Calculated properties

At the r²SCAN level, SmAu4Cd3 in Im-3m shows a ΔH<sub>f</sub> of -0.33 eV/atom.
According to r²SCAN, CuFeSeS in I-4m2 has a computed minimum vertical gap between the valence and conduction bands of 0.57 eV.
According to r²SCAN, BaBe<sub>2</sub>(BO<sub>3</sub>)<sub>2</sub> in C2, no. 5 has an atomic volume of 10.9 Å^3/atom. In the lab, BaBe2(BO3)2 (Fddd) shows a volume of 10.89 Å³/atom (diffraction).
At the r²SCAN level, manganese thiochromite in Imma, no. 74 shows a density of 3.89 g/cm³, an atomization energy per atom of 4.19 eV/atom and a DOS at the Fermi level of 0.009 per eV per atom.
According to r²SCAN, ZnV2O6 in P-1 has a ΔH<sub>f</sub> of -2.31 eV/atom.
According to r²SCAN+rVV10, CsInCl<sub>2</sub> in R-3m, no. 166 has an atomic volume of 36.2 Å^3/atom.
At the r²SCAN level, LuTiNi<sub>2</sub>H<sub>6</sub> in Amm2, no. 38 shows a ΔH<sub>f</sub> of -0.43 eV/atom.
At the r²SCAN+rVV10 level, Cs2KAlAs2 in Immm shows a magnetic moment of 0.00 μB per atom.
According to r²SCAN+D4, YSc2Te2Br5 in P-1 has a ΔH<sub>f</sub> of -1.83 eV/atom.
According to r²SCAN, Cu<sub>3</sub>Ru<sub>4</sub>O<sub>12</sub> in Im-3, no. 204 has a rigidity modulus of 109 GPa and a Young's modulus of 284 GPa.
At the r²SCAN level, V3GeH2 in Ama2 shows a density of 6.48 g/cm³, a formation energy with respect to competing phases of 36 meV atom⁻¹, an atomization energy per atom of 4.07 eV/atom and a DOS at the Fermi level of 0.41 per eV per atom.
At the r²SCAN level, vanadium(IV) oxide in Imma, no. 74 shows a maximum local magnetic moment of 0.86 Bohr magnetons, a saturation magnetization of 0.36 T, a magnitude of the spin polarization at the Fermi level of 100 % and an energy gain of the FM state over the most stable alternative spin configuration of 42.9 meV per magnetic atom.
At the GGA-PBE level, NpGeO4 in I41/amd shows an atomic volume of 13.9 Å^3/atom.
According to r²SCAN, ScV<sub>2</sub>H<sub>7</sub> in Cmcm, no. 63 has a density of 3.86 g/cm³, a formation energy with respect to competing phases of 53 meV atom⁻¹, an atomization energy per atom of 3.33 eV/atom and a DOS at the Fermi level of 0.22 per eV per atom.
At the r²SCAN level, Mn<sub>6</sub>Au<sub>2</sub>Sn in P4/mmm, no. 123 shows a magnetic moment of 0.47 μB per atom.
According to GGA-PBEsol, Mg<sub>3</sub>Au in I4/mmm, no. 139 has a ΔH<sub>f</sub> of -0.33 eV/atom.
According to r²SCAN+U+rVV10, Na<sub>3</sub>MnThCl<sub>9</sub> in R-3, no. 148 (remark: the magnetic order is undecided) has a maximum local magnetic moment of 4.50 Bohr magnetons, a saturation magnetization of 0.16 T and an energy gain of the FM state over the most stable alternative spin configuration of 0.0 meV per magnetic atom.
At the GGA-PBE level, Tb<sub>2</sub>MgGe<sub>2</sub> in P4/mbm, no. 127 shows an atomic volume of 22.7 Å^3/atom.
At the r²SCAN level, SrCaSn in F-43m, no. 216 shows a ΔH<sub>f</sub> of -0.73 eV/atom.
At the r²SCAN+U+rVV10 level, FeMoCl6 in P-62m shows a computed minimum vertical gap between the valence and conduction bands of 1.72 eV.
According to r²SCAN+U, CuNi<sub>4</sub>O<sub>5</sub> in I4/m, no. 87 has a density of 6.81 g/cm³.
At the r²SCAN level, Na<sub>2</sub>AgO<sub>2</sub> in Immm, no. 71 shows a magnetic moment of 0.00 μB per atom.
According to r²SCAN+rVV10, MgPd<sub>4</sub>P<sub>2</sub> in Cmmm, no. 65 has a magnetic moment of 0.00 μB per atom.
At the r²SCAN+U level, MnPa2O6 in I4/mmm shows a maximum local magnetic moment of 4.41 Bohr magnetons, a saturation magnetization of 0.00 T and an energy gain of the FM state over the most stable alternative spin configuration of -3 meV per magnetic atom.
At the GGA-PBE level, Ba<sub>3</sub>Lu<sub>4</sub>O<sub>9</sub> in R3, no. 146 shows a density of 7.89 g/cm³, a formation energy with respect to competing phases of -13 meV atom⁻¹ and an atomization energy per atom of 6.33 eV/atom.
According to r²SCAN+rVV10, K<sub>2</sub>CuTaS<sub>4</sub> in Fddd, no. 70 has an atomic volume of 25.6 Å^3/atom.
According to a learned potential, on a structure that the potential relaxed and DFT didn't, Tb<sub>2</sub>As in P6<sub>3</sub>mc, no. 186 has an equilibrium volume V<sub>0</sub> from ML force field relaxation only (no DFT relaxation) of 28.63 Å^3/atom, an E<sub>f</sub> (MLIP energy and geometry, not DFT-relaxed) of -0.999 eV/atom and a MLIP energy above competing phases (MLIP-relaxed structure, no DFT relaxation) of 155 meV atom⁻¹.
According to optB86b-vdW, PbAu<sub>2</sub>S<sub>2</sub> in I4<sub>1</sub>/amd, no. 141 has a ΔH<sub>f</sub> of -0.21 eV/atom.
At the r²SCAN+U+rVV10 level, RbCoO<sub>2</sub> in I-42d, no. 122 shows an atomic volume of 15.7 Å^3/atom.
According to GGA-PBEsol, SrNi<sub>2</sub>GeP in P4/nmm, no. 129 (remark: metallic, and in good metals electrons carry most of the heat) has a Debye-averaged speed of sound of 3.09 km/s, a maximum sound velocity over all directions of 5.46 km/s, a lowest elastic wave velocity along any direction of 2.15 km/s, a polycrystalline specific acoustic impedance ρv_L of 30.7 MRayl and a Cahill–Watson–Pohl κ<sub>L</sub>,min at T = 300 K of 0.83 W/m·K.
At the r²SCAN+rVV10 level, Na<sub>2</sub>BeSnS<sub>4</sub> in I-4, no. 82 shows a density of 2.85 g/cm³, a formation energy with respect to competing phases of 57 meV atom⁻¹ and an atomization energy per atom of 3.78 eV/atom.
According to r²SCAN, Cu2O in Pn-3m has a density of 6.21 g/cm³, a formation energy with respect to competing phases of 20 meV atom⁻¹ and an atomization energy per atom of 4.03 eV/atom. Experiment gives it a density of 6.1 g/cm³ (cuprite, specific gravity) and a cohesive energy of 1094.4 kJ/mol (standard enthalpy of atomisation at 298 K).